First-principles data

| crystal | symmetry | case | method | result | observed |
|---|---|---|---|---|---|
| V$_3$Na$_5$O$_8$ | F222 | - | r²SCAN | mass density 3.89 g/cm^3; energy above the convex hull of competing phases 97 meV/atom; E$_{coh}$ 4.91 eV atom⁻¹ | - |
| LiSi$_2$BO$_6$ | C2 | temperature: 1200 | PET-MAD, by heating in classical dynamics | transition temperature T$_{tr}$ for the first symmetry change of the mean structure (uMLIP molecular dynamics) 112 K | - |
| MoZrTe$_2$S$_2$ | P3m1 | - | r²SCAN | V/N 26.0 Å³/atom | - |
| C$_8$H$_6$O$_4$S$_2$ | P-1 | - | r2SCAN+D4 | mass density 1.73 g/cm^3; energy above the convex hull of competing phases 177 meV/atom | - |
| ordered In$_{0.5}$Al$_{0.5}$P | Cm | - | HSEsol | E$_{form}$ -0.51 eV atom⁻¹ | - |
| ScPS4 | P-1 | - | HSE06 | calculated min. direct gap 2.89 eV | - |
| LaNa$_3$O$_3$ | Pm-3m | - | r²SCAN | E$_{form}$ -2.21 eV atom⁻¹ | - |
| NiY | I4$_1$/amd | - | r²SCAN | mass density 6.08 g/cm^3; energy above the convex hull of competing phases 9 meV/atom; E$_{coh}$ 4.75 eV atom⁻¹; density of states at the Fermi energy 0.81 per eV per atom | - |
| CuP2O6 | I-42d | - | r²SCAN | E$_{form}$ -1.95 eV atom⁻¹ | - |
| Ce2Si7 | Cmmm | - | the RPA on formation and cohesion (on PBEsol's orbitals) | formation energy in the random phase approximation -0.32 eV atom⁻¹ | - |
| LuBr$_3$ | P6$_3$/mmc | - | HSE06+D3 | E$_{form}$ -1.91 eV atom⁻¹ | - |
| Li$_2$Se | P6$_3$/mmc | - | r2SCAN+D4 | mass density 2.87 g/cm^3; energy above the convex hull of competing phases 158 meV/atom | Li2Se (Fm-3m): density 2.91 g/cm³ |
| LaCoGe | P213 | - | GGA-PBE | V/N 21.0 Å³/atom | LaCoGe (P4/nmm): volume 20.60 Å³/atom (diffraction) |
| Ga4SeS5 | P1 | - | r2SCAN+rVV10 | V/N 21.8 Å³/atom | - |
| TaNCl | Pmmn | - | r2SCAN+rVV10 | area-normalized exfoliation energy 16.2 meV/Å^2 | - |
| Cu$_2$GdI$_5$ | C2/c | - | r2SCAN+rVV10 | V/N 33.7 Å³/atom | - |